Formula & Symmetry & Case & Functional & Remark & Result & experiment \\
\hline
bromellite (BeO) & - & -1% isotropic strain within the (0001) plane & PBEsol on HSE06 bands with spin–orbit coupling & - & electron mobility at 300 K (mean over directions) 449.6 cm²/(V s); electron mobility at 300 K (in the strained plane, on average) 442.3 cm²/(V s); electron mobility at 300 K (normal to the strained plane) 464.2 cm²/(V s) & - \\
3C-SiC & - & -1% [110] uniaxial strain & PBEsol on HSE06 bands with spin–orbit coupling & - & electron mobility at 300 K (mean over directions) 2218 cm²/(V s); electron mobility at 300 K (along the stress) 1892 cm²/(V s); electron mobility at 300 K (across the stress, on average) 2382 cm²/(V s); hole mobility at 300 K (mean over directions) 314.2 cm²/(V s); hole mobility at 300 K (along the stress) 638.0 cm²/(V s); hole mobility at 300 K (across the stress, on average) 152.2 cm²/(V s) & unstrained SiC (3C, F-43m): hole mobility 40 cm²/(V s) (300 K, maximum); unstrained SiC (β, F-43m): electron mobility 0.1 m²/(V s) (300 K, intrinsic) \\
Zn$_{2}$STe & P$\bar{4}$m2, no. 115 & +2.4% isotropic strain within the (001) plane & PBEsol on HSE06 bands with spin–orbit coupling & - & electron mobility at 300 K (mean over directions) 510.5 cm²/(V s); electron mobility at 300 K (in the strained plane, on average) 488.6 cm²/(V s); electron mobility at 300 K (normal to the strained plane) 554.2 cm²/(V s); hole mobility at 300 K (mean over directions) 136.3 cm²/(V s); hole mobility at 300 K (in the strained plane, on average) 164.8 cm²/(V s); hole mobility at 300 K (normal to the strained plane) 79.43 cm²/(V s) & - \\
AlH$_{3}$ & R$\bar{3}$c, no. 167 & +2% isotropic strain within the (10$\bar{1}$0) plane & PBEsol on HSE06 bands with spin–orbit coupling & - & electron mobility at 300 K (mean over directions) 650.6 cm²/(V s); electron mobility at 300 K (in the strained plane, on average) 754.7 cm²/(V s); electron mobility at 300 K (normal to the strained plane) 442.5 cm²/(V s) & - \\
ScInAlN$_{3}$ & P3m1, no. 156 & - & PBEsol on HSE06 bands with spin–orbit coupling & - & electron mobility at 300 K (mean over directions) 179.8 cm²/(V s); electron mobility at 300 K (in the basal plane) 186.9 cm²/(V s); electron mobility at 300 K (along c) 165.8 cm²/(V s); hole mobility at 300 K (mean over directions) 82.02 cm²/(V s); hole mobility at 300 K (in the basal plane) 44.38 cm²/(V s); hole mobility at 300 K (along c) 157.3 cm²/(V s) & - \\
B2NP & I-42d & - & PBEsol on HSE06 bands with spin–orbit coupling & - & electron mobility at 300 K (mean over directions) 721.0 cm²/(V s); electron mobility at 300 K (in the basal plane) 1013 cm²/(V s); electron mobility at 300 K (in the strained plane, on average) 575.1 cm²/(V s); electron mobility at 300 K (normal to the strained plane) 1013 cm²/(V s); hole mobility at 300 K (in the basal plane) 108.0 cm²/(V s); hole mobility at 300 K (in the strained plane, on average) 105.6 cm²/(V s) & - \\
rock-salt SrSe & Fm-3m & - & PBEsol on HSE06 bands with spin–orbit coupling & - & electron mobility at 300 K (mean over directions) 52.05 cm²/(V s); electron mobility at 300 K (along the stress) 52.05 cm²/(V s); electron mobility at 300 K (across the stress, on average) 52.05 cm²/(V s) & - \\
Ga$_{2}$InN$_{3}$ & I$\bar{4}$m2, no. 119 & - & PBEsol on HSE06 bands with spin–orbit coupling & - & electron mobility at 300 K (mean over directions) 1988 cm²/(V s); electron mobility at 300 K (in the basal plane) 1942 cm²/(V s); electron mobility at 300 K (along c) 2080 cm²/(V s); hole mobility at 300 K (mean over directions) 99.69 cm²/(V s); hole mobility at 300 K (in the basal plane) 104.2 cm²/(V s); hole mobility at 300 K (along c) 90.62 cm²/(V s) & Ga2InN3 (alloy, P63mc): electron mobility 65 cm²/(V s) (film, doped, 300 nm, 1.7e+19 carriers per cm³, along c, 295 K, Hall mobility, mid-infrared optical Hall effect), electron mobility 30 cm²/(V s) (film, doped, 300 nm, 1.7e+19 carriers per cm³, in the basal plane, 295 K, Hall mobility, mid-infrared optical Hall effect) \\
zinc-blende BP & F-43m & +2% uniaxial strain along [111] & PBEsol on HSE06 bands with spin–orbit coupling & - & electron mobility at 300 K (mean over directions) 991.4 cm²/(V s); electron mobility at 300 K (along the stress) 1190 cm²/(V s); electron mobility at 300 K (across the stress, on average) 892.0 cm²/(V s); hole mobility at 300 K (mean over directions) 1645 cm²/(V s); hole mobility at 300 K (along the stress) 760.5 cm²/(V s); hole mobility at 300 K (across the stress, on average) 2088 cm²/(V s) & unstrained BP (F-43m): electron mobility 120 cm²/(V s) (300 K, drift mobility, purest material); unstrained BP (adamantine, F-43m): hole mobility 500 cm²/(V s) (300 K, Hall mobility) \\
AlN & - & +1% isotropic strain within the (10$\bar{1}$0) plane & PBEsol on HSE06 bands with spin–orbit coupling & - & electron mobility at 300 K (mean over directions) 882.9 cm²/(V s); electron mobility at 300 K (in the strained plane, on average) 834.5 cm²/(V s); electron mobility at 300 K (normal to the strained plane) 979.8 cm²/(V s); hole mobility at 300 K (mean over directions) 62.20 cm²/(V s); hole mobility at 300 K (in the strained plane, on average) 82.28 cm²/(V s); hole mobility at 300 K (normal to the strained plane) 22.05 cm²/(V s) & unstrained AlN (P63mc): electron mobility 426 cm²/(V s), hole mobility 14 cm²/(V s) (298 K) \\
rock-salt BaSe & Fm-3m & -0.5% biaxial strain in the (001) plane & PBEsol on HSE06 bands with spin–orbit coupling & doubtful & electron mobility at 300 K (mean over directions) 42.21 cm²/(V s); electron mobility at 300 K (in the strained plane, on average) 42.05 cm²/(V s); electron mobility at 300 K (normal to the strained plane) 42.53 cm²/(V s) & - \\
B3 ZnO & - & - & PBEsol on HSE06 bands with spin–orbit coupling & - & electron mobility at 300 K (mean over directions) 311.0 cm²/(V s) & ZnO (wurtzite, P63mc): electron mobility 200 cm²/(V s) (bulk) \\
ScAlN$_{2}$ & R3m, no. 160 & - & PBEsol on HSE06 bands with spin–orbit coupling & - & electron mobility at 300 K (mean over directions) 33.62 cm²/(V s); electron mobility at 300 K (in the basal plane) 25.58 cm²/(V s); electron mobility at 300 K (along c) 49.68 cm²/(V s) & - \\
HfPtSi & F-43m & - & PBEsol on HSE06 bands with spin–orbit coupling & - & electron mobility at 300 K (mean over directions) 56.76 cm²/(V s); electron mobility at 300 K (in the strained plane, on average) 56.76 cm²/(V s); electron mobility at 300 K (normal to the strained plane) 56.76 cm²/(V s); hole mobility at 300 K (mean over directions) 126.3 cm²/(V s); hole mobility at 300 K (in the strained plane, on average) 126.3 cm²/(V s); hole mobility at 300 K (normal to the strained plane) 126.3 cm²/(V s) & - \\
wurtzite GaN & P63mc & -2% uniaxial strain along [0001] & PBEsol on HSE06 bands with spin–orbit coupling & - & electron mobility at 300 K (mean over directions) 1432 cm²/(V s); electron mobility at 300 K (along the stress) 1159 cm²/(V s); electron mobility at 300 K (across the stress, on average) 1568 cm²/(V s); hole mobility at 300 K (mean over directions) 131.5 cm²/(V s); hole mobility at 300 K (along the stress) 254.7 cm²/(V s); hole mobility at 300 K (across the stress, on average) 69.84 cm²/(V s) & GaN (2H, P63mc): electron mobility 900 cm²/(V s) (300 K, donor density 1e16 cm-3); unstrained GaN (hexagonal, P63mc): hole mobility 10 cm²/(V s) (300 K) \\
rutile GeO$_{2}$ & P4$_{2}$/mnm, no. 136 & -0.5% isotropic strain within the (001) plane & PBEsol on HSE06 bands with spin–orbit coupling & - & electron mobility at 300 K (mean over directions) 402.6 cm²/(V s); electron mobility at 300 K (in the strained plane, on average) 351.6 cm²/(V s); electron mobility at 300 K (normal to the strained plane) 504.7 cm²/(V s) & - \\